Computed values

- NaCaLuH6 in P-6, no. 174: PET-OMat-S+D3(BJ) (machine-learned potential) bulk modulus B 49 GPa
- VSi2 in I4/mmm, no. 139, fixed VGe2 cell: HSE bulk modulus B 99 GPa; vs measured: unstrained VSi2 (P6222): bulk modulus 167.2 GPa (single crystal, Hill average of measured single-crystal elastic constants)